| formula | symmetry | system | theory | remark | result | observed |
|---|---|---|---|---|---|---|
| rhombohedral yttrium oxyfluoride | - | - | PBEsol | without LO-TO splitting | highest phonon wavenumber at q = 0 (without LO–TO splitting) 482 cm⁻¹ | - |
| tetragonal PbSnSeTe | P4/mmm, #123 | under biaxial strain of -1% in the (001) plane | PET-OMat-S (machine-learned potential) | - | E(ε) − E(0) 2.314 meV per atom; mean in-plane normal stress in the tension-positive convention -1.201 GPa | - |
| tetragonal ordered W0.5Mo0.5O3 | P4/nmm, #129 | under biaxial strain of +1% in the (001) plane | r2SCAN | - | V/N 14.2 Å3/atom | - |
| rhombohedral ordered CdS0.6Se0.4 | R3m, #160 | under biaxial strain of +2% in the (0001) plane | Stillinger-Weber (force field) | - | E(ε) − E(0) 8.006 meV per atom; mean in-plane normal stress in the tension-positive convention 2.406 GPa | - |
| tetragonal InBSb2 | P-4m2, #115 | uniaxially strained by +1.5% along [001] | PBEsol | - | V/N 25.5 Å3/atom | - |
| NaLiH2S2 | Pccm | - | PBE | - | formation enthalpy -0.72 eV per atom | - |
| zinc-blende GaAs | F-43m | -3% biaxial strain in the (001) plane | PBEsol | - | E(ε) − E(0) 16.23 meV per atom; mean in-plane normal stress in the tension-positive convention -3.857 GPa | - |
| monoclinic ordered WS1.5Se0.5 | Cm, #8 | 4 GPa | PBE | - | orientationally averaged effective hole mass (harmonic average) 0.564 m₀ | - |
| cubic lanthanum titanium trioxide | - | under biaxial strain of +2.4% in the (001) plane | r2SCAN | - | V/N 12.6 Å3/atom | unstrained LaTiO3 (Pm-3m): volume = 12.05 Å³/atom (diffraction) |
| fluorite-type CoSi2 | Fm-3m | - | PET-OMAD-S (machine-learned potential) | - | V/N 12.5 Å3/atom | volume = 12.87 Å³/atom (diffraction) |
| InGaAl2P4 | Pm | - | PBE0@PBE | - | calculated band-gap energy 2.73 eV | - |
| Sr2Ag2SiGe | Pmm2 | - | PBE | - | density of states within about 0.2 eV of the Fermi energy 0.374 states/eV per atom | - |
| orthorhombic Pb3HfSn2O9 | Cmmm, #65 | - | SevenNet-0 (machine-learned potential) | - | V/N 14.2 Å3/atom | - |
| trigonal calcium magnesium nitride | P-3m1, #164 | - | SevenNet-l3i5+D3(BJ) (machine-learned potential) | - | V/N 12.9 Å3/atom | - |
| tetragonal ordered ZnS0.6Te0.4 | I4/mmm, #139 | - | LDA | - | density of states within about 0.2 eV of the Fermi energy 0.146 states/eV per atom | - |
| orthorhombic BC2As | Pmm2, #25 | - | PET-MAD-S 1.6 (machine-learned potential) | - | lowest q = 0 optical phonon frequency ν_opt (minus sign if imaginary) 359.9 cm⁻¹ | - |
| monoclinic SbTaBr8 | P2/m, #10 | - | LDA | - | average electron effective mass 0.48 m₀ | - |
| monoclinic KAu3S2 | C2/m, #12 | in the unit cell of RbAu3S2 | HSE06@PBE | - | calculated band-gap energy 2.10 eV | - |
| MgZnO2 | P3m1 | at 2.5 GPa | PBE | - | unit-cell edge length a 3.258 Å; c-axis lattice parameter 10.46 Å; mass density 4.201 g/cc; average nearest-neighbor distance 1.982 Å; shortest center-to-vertex distance in the O coordination polyhedron 1.971 Å; longest O–neighbour distance in the first coordination sphere 1.999 Å | - |
| monoclinic CaCdSi2O6 | C2/c, #15 | - | LDA | - | ε(0) 9.0 | - |
| PbSe | P63/mmc | - | GFN1-xTB (tight binding) | - | V/N 26.2 Å3/atom | PbSe (Fm-3m): volume = 28.67 Å³/atom (298 K, diffraction) |
| monoclinic lutetium pyrosilicate | C2/m, #12 | uniaxially strained by -1.2% along [100] | PBEsol | - | longest O–neighbour distance in the first coordination sphere 1.643 Å; mean transverse strain ε_trans 0.431 % | - |
| hexagonal GaBNP | P-6m2, #187 | under biaxial strain of -1.2% in the (0001) plane | PBE+D4 | - | V/N 14.2 Å3/atom | - |
| cubic NaCu3HfSe4 | P-43m, #215 | - | revPBE | - | orientationally averaged effective hole mass (harmonic average) 0.702 m₀ | - |
| Ruddlesden–Popper Li2SrNb2O7 | I4/mmm, #139 | under biaxial strain of -1% in the (001) plane | PBE | - | calculated band-gap energy 1.60 eV | - |
| W5Ge3 | P63/mcm | -1% biaxial strain in the (10-10) plane | PBE | - | density of states within about 0.4 eV of the Fermi energy 0.675 states/eV per atom | - |
| orthorhombic perovskite MgTiO3 | Pnma | - | PBE | - | mass density 3.955 g/cc; average nearest-neighbor distance 1.985 Å; unit-cell edge length a 5.311 Å; b 7.468 Å; c-axis lattice parameter 5.088 Å; minimum Ti–neighbor distance d_min 1.958 Å | MgTiO3 (hexagonal, R-3): density = 3.85 g/cm³ (298 K) |
| tetragonal ordered InP0.8As0.2 | I-4m2, #119 | under biaxial strain of -0.75% in the (001) plane | GFN1-xTB (tight binding) | - | E(ε) − E(0) 0.710 meV per atom; mean in-plane normal stress in the tension-positive convention -0.556 GPa | - |
| tetragonal Pb3Ti2SnO9 | P4mm, #99 | - | rSCAN | doubtful: it includes the strain energy of another functional's geometry | formation enthalpy -2.25 eV per atom | - |
| hexagonal titanium orthosilicate | P63mc, #186 | - | MACE-MPA-0 (machine-learned potential) | doubtful: the cell's symmetry or starting geometry may have kept it from a lower structure | V/N 20.8 Å3/atom | - |
| gallium nitride | - | uniaxially strained by -2% along [1-100] | Stillinger-Weber (force field) | without LO-TO splitting | highest phonon wavenumber at q = 0 (without LO–TO splitting) 874 cm⁻¹ | unstrained GaN (P63mc): highest zone-centre phonon = 692 cm⁻¹ (300 K, inelastic x-ray scattering) |
| orthorhombic Ti2W5 | Fmmm, #69 | - | r2SCAN | - | density of states within about 0.2 eV of the Fermi energy 0.782 states/eV per atom | - |